Calculated properties

SiSe2 [I-42d, #122]; DFT-r2SCAN; mean phonon thermal conductivity κ_ph at a temperature of 300 K: 6.708 W/(m K); lattice thermal conductivity perpendicular to the c axis at 300 K: 6.114 W/(m K); c-axis lattice thermal conductivity at 300 K: 7.897 W/(m K); κ_l,avg (300 K, no isotope scattering): 7.031 W/(m K)
MgZn3O4 [R-3m, #166], pressurized to 2 GPa; PET-OMat-S (machine-learned potential); mean phonon thermal conductivity κ_ph at a temperature of 300 K: 4.660 W/(m K); lattice thermal conductivity perpendicular to the c axis at 300 K: 5.295 W/(m K); c-axis lattice thermal conductivity at 300 K: 3.390 W/(m K); κ_l,avg (300 K, no isotope scattering): 4.714 W/(m K)
Hg4TeSe3 [P-43m, #215]; DFT-PBEsol (remark: metallic, and in good metals electrons carry most of the heat; the lattice part leaves out scattering by electrons, so may be too high); mean phonon thermal conductivity κ_ph at a temperature of 300 K: 0.738 W/(m K); κ_l,avg (300 K, no isotope scattering): 0.739 W/(m K)
Mg2ZnO3 [Immm, #71], pressurized to 8 GPa; DFT-r2SCAN; mean phonon thermal conductivity κ_ph at a temperature of 300 K: 27.95 W/(m K); κ_l,avg (300 K, no isotope scattering): 28.96 W/(m K)
hexagonal ZnTe [P6_3mc, #186]; DFT-r2SCAN; mean phonon thermal conductivity κ_ph at a temperature of 300 K: 17.16 W/(m K); lattice thermal conductivity perpendicular to the c axis at 300 K: 16.91 W/(m K); c-axis lattice thermal conductivity at 300 K: 17.64 W/(m K); κ_l,avg (300 K, no isotope scattering): 17.80 W/(m K) [lab value: ZnTe (F-43m): thermal conductivity 18 W/(m K) (300 K), thermal conductivity 13.21 W/(m K) (295 K, photopyroelectric diffusivity and effusivity)]
Sr2CN2I2 [C2/m, #12]; PET-OMAD-S (machine-learned potential); mean phonon thermal conductivity κ_ph at a temperature of 300 K: 1.519 W/(m K); κ_l,avg (300 K, no isotope scattering): 1.520 W/(m K)
ZnGa2GeN4 [I-42m], +1.5% biaxial strain in the (001) plane; PET-MAD-S 1.6+D3(BJ) (machine-learned potential); mean phonon thermal conductivity κ_ph at a temperature of 300 K: 82.78 W/(m K); lattice thermal conductivity perpendicular to the c axis at 300 K: 83.23 W/(m K); c-axis lattice thermal conductivity at 300 K: 81.88 W/(m K); κ_l,avg (300 K, no isotope scattering): 92.03 W/(m K)
GaAl2N3 [Imm2, #44], under biaxial strain of +1% in the (001) plane; PET-MAD-S 1.6+D3(BJ) (machine-learned potential); mean phonon thermal conductivity κ_ph at a temperature of 300 K: 106.6 W/(m K); κ_l,avg (300 K, no isotope scattering): 112.0 W/(m K)
CaCdC2N4 [R-3m, #166], superlattice with a 2 + 2 repeat; DFT-PBEsol; mean phonon thermal conductivity κ_ph at a temperature of 300 K: 4.578 W/(m K); lattice thermal conductivity perpendicular to the c axis at 300 K: 5.005 W/(m K); c-axis lattice thermal conductivity at 300 K: 3.724 W/(m K); κ_l,avg (300 K, no isotope scattering): 4.601 W/(m K)
ScInGa2N4 [P3m1, #156], pressurized to 4.5 GPa; PET-OMat-S (machine-learned potential); mean phonon thermal conductivity κ_ph at a temperature of 300 K: 49.09 W/(m K); lattice thermal conductivity perpendicular to the c axis at 300 K: 60.78 W/(m K); c-axis lattice thermal conductivity at 300 K: 25.70 W/(m K); κ_l,avg (300 K, no isotope scattering): 51.26 W/(m K)
wurtzite CdS [P6_3mc, #186]; DFT-r2SCAN; mean phonon thermal conductivity κ_ph at a temperature of 300 K: 14.74 W/(m K); lattice thermal conductivity perpendicular to the c axis at 300 K: 14.59 W/(m K); c-axis lattice thermal conductivity at 300 K: 15.02 W/(m K); κ_l,avg (300 K, no isotope scattering): 15.52 W/(m K) [lab value: thermal conductivity 16 W/(m K) (300 K), thermal conductivity 14 W/(m K) (greenockite, in the basal plane), thermal conductivity 16 W/(m K) (greenockite, along c)]
MgCd3Te4 [R3m, #160]; PET-MAD-S 1.6 (machine-learned potential); mean phonon thermal conductivity κ_ph at a temperature of 300 K: 4.621 W/(m K); lattice thermal conductivity perpendicular to the c axis at 300 K: 5.102 W/(m K); κ_l,avg (300 K, no isotope scattering): 4.705 W/(m K)